PBE gives CaYb₂WO₆ (space group P2₁/c) a volume of 13.1 Å³/atom.
r2SCAN gives NbMnH₇ (space group C2/c) a volume of 9.1 Å³/atom.
r2SCAN+rVV10 predicts that GaRuCl7 (space group P-1) has a volume of 24.1 Å³/atom.
PBE predicts that Ba₂NiSi₃ (space group P-62m) (non-spin-polarized) has a volume of 27.5 Å³/atom.
r2SCAN predicts that YNbCo₄Sn₂ (space group P4/mmm) has a volume of 15.6 Å³/atom.
r2SCAN+U gives NaScCrF6 (space group Pc) a volume of 13.2 Å³/atom.
r2SCAN+rVV10 gives FrLaS₂ (space group R-3m) a volume of 33.1 Å³/atom.
r2SCAN gives CaZnIn (space group P6₃/mmc) a volume of 23.7 Å³/atom.
In the lab, KAu4Sn2 (I-4c2) shows a volume of 22.86 Å³/atom (diffraction). PBE gives KAu₄Sn₂ (space group I4/mcm) a volume of 24.6 Å³/atom.
r2SCAN predicts that HfTiRh2Sb2 (space group I-42d) has a volume of 19.8 Å³/atom.
r2SCAN gives UAu2Si (space group Cmcm) a volume of 20.5 Å³/atom.
r2SCAN predicts that U₄FeSi₃ (space group I4/mcm) has a volume of 18.7 Å³/atom.